Simulation summary

Ge11Si (P3m1) by GGA-PBEsol -> formation energy 0.0 eV per atom
Ga₂S₂Te (I4₁md) by SevenNet-0 (machine-learned potential) -> formation energy -0.6 eV per atom
CrGa2O4 (Fd-3m) by r²SCAN (remark: not the ground state; doubtful) -> density of states within about 0.4 eV of the Fermi level 0.484 states/eV per atom
PbO, free-standing 2D crystal, uniaxial Δa/a0 = +1%, with a the shortest lattice vector by GGA-PBE -> energy relative to the unstrained cell -0.009 meV/atom, uniaxial stress, positive in tension -0.011 N/m
InI₃O₉ (P6₃) by GGA-PBEsol -> formation energy -0.7 eV per atom
SrO2 (I4/mmm) by rSCAN -> computed band gap 3.5 eV
Ga₅Sb₄Bi (R3m) by PBE+D3(BJ) -> computed band gap 0.0 eV
GeSi9C2 (P3m1), +2.25% biaxial strain in the (0001) plane, other dimensions held by r²SCAN -> density of states within about 0.4 eV of the Fermi level 0.061 states/eV per atom
ordered In₀.₆Al₀.₄Sb (Imm2) by r²SCAN -> formation energy -0.2 eV per atom
GaB₂N₂P (P3m1) by LDA -> volume 9 Å³ per atom
MoSeTe (P3m1) by LDA (remark: doubtful: the gap is so narrow that the bands may be crossed or inverted) -> computed band gap 0.1 eV
Fe4Ni (I4/mmm) by GGA-PBEsol -> density 8.420 g/cm³, mean distance to the nearest neighbour 2.434 Å, lattice constant a 2.825 Å, lattice constant c 13.94 Å, mean distance from the Ni site to its 8 nearest neighbours 2.438 Å
cubic BaMoO₃, 4 GPa by GGA-PBEsol -> lowest optical phonon at the zone centre (negative if imaginary) 144.9 cm⁻¹
KCl by PBE+D3(BJ) -> volume 30 Å³ per atom [measured: volume = 31.15 Å³/atom (diffraction)]
LiCuS (F4̄3m), 8 GPa by PBEsol+U -> volume 13 Å³ per atom
Hf₃NbC₄ (Pm3̄m) by MACE-MPA-0 (machine-learned potential) -> formation energy -0.9 eV per atom
Fe2O3 (R-3c), -4.5% biaxial strain in the (0001) plane by GGA-PBEsol -> volume 8 Å³ per atom [measured: unstrained Fe2O3 (C2/c): volume = 10.07 Å³/atom (293 K, diffraction)]
In₃Te₂S (P3̄m1), +1.5% (0001) biaxial strain, out-of-plane dimension fixed by GGA-PBE -> computed band gap 0.0 eV
Al₂Ta₃C₅ (C2/m) by GGA-PBE -> density of states within about 0.2 eV of the Fermi level 0.184 states/eV per atom
Mg₂Pb (Fm3̄m), uniaxial strain ∥ [110]: +2% by EAM (force field) -> energy relative to the unstrained cell -0.160 meV/atom, uniaxial stress, positive in tension -0.048 GPa
MgCoGeO4 (Imma), +1% biaxial strain in the (010) plane by LDA -> net magnetic moment 0.0 μB per atom
Sr₂BiNbO₆ (P4/mmm) by LAK (remark: doubtful: it includes the strain energy of another functional's geometry) -> formation energy -2.5 eV per atom
SnGe4Si (P3m1) by MACE-MPA-0 (machine-learned potential) (remark: without LO-TO splitting) -> highest zone-center phonon frequency 323 cm⁻¹
ordered Sn₀.₁₂₅Si₀.₈₇₅ (Cm) by PET-OMAD-S (machine-learned potential) -> volume 22 Å³ per atom
LaScTa2O8 (Cm), +1% uniaxial strain along [100] by GGA-PBEsol -> energy relative to the unstrained cell 0.314 meV/atom, uniaxial stress, positive in tension 1.053 GPa
Ti₃Ru₂Al₃ (Pmm2), uniaxial strain ∥ [100]: -1.6% by GGA-PBEsol -> net magnetic moment 0.0 μB per atom
MgSnO3 (R3c), -2% uniaxial strain along [0001] by GGA-PBEsol -> lowest optical phonon at the zone centre (negative if imaginary) 190.6 cm⁻¹
CaAl₂S₄, free-standing 2D crystal by SCAN -> ionization potential 5.6 eV
Mg2CeCu9 (P63/mmc) by MACE-MPA-0 (machine-learned potential) -> formation energy -0.2 eV per atom
LaAgSTe (P2₁/c), -0.8% biaxial strain parallel to (010) by MACE-MPA-0 (machine-learned potential) -> energy relative to the unstrained cell 0.890 meV/atom, mean in-plane stress, positive in tension -0.702 GPa
Al₂NP (R3m), uniaxial strain ∥ [11̄00]: +1.6% by r²SCAN -> volume 15 Å³ per atom
MnHg₂Sn₂ (Fmmm) by GGA-PBE (remark: doubtful: it includes the strain energy of another functional's geometry) -> formation energy 0.1 eV per atom